{"compound": "LaFeO3", "space_group": "P31c", "method": "r²SCAN+U", "B0 [GPa]": 104, "measured": "LaFeO3 (Pnma): bulk modulus 172 GPa (high-pressure diffraction)"}
{"compound": "Mo₅As₄", "space_group": "I4/m, #87", "method": "DFT-r2SCAN", "B0 [GPa]": 161}
{"compound": "Cs₃Al₂Cr₄F₂₁", "space_group": "Cmcm, #63", "method": "r²SCAN+rVV10", "B0 [GPa]": 46}
{"compound": "CuPd₂Te₂", "space_group": "Cmcm, #63", "system": "without spin polarization", "method": "DFT-r2SCAN", "B0 [GPa]": 104}
{"compound": "Fe2Se3S", "space_group": "P21", "method": "r²SCAN+rVV10", "B0 [GPa]": 136}
{"compound": "V₃PdC", "space_group": "Pm3̄m, #221", "method": "DFT-r2SCAN", "B0 [GPa]": 208}
{"compound": "LaTiTaO₆", "space_group": "P312, #149", "method": "DFT-r2SCAN", "B0 [GPa]": 150}
{"compound": "Ti₃B₄", "space_group": "Immm, #71", "method": "DFT-PBE", "B0 [GPa]": 225}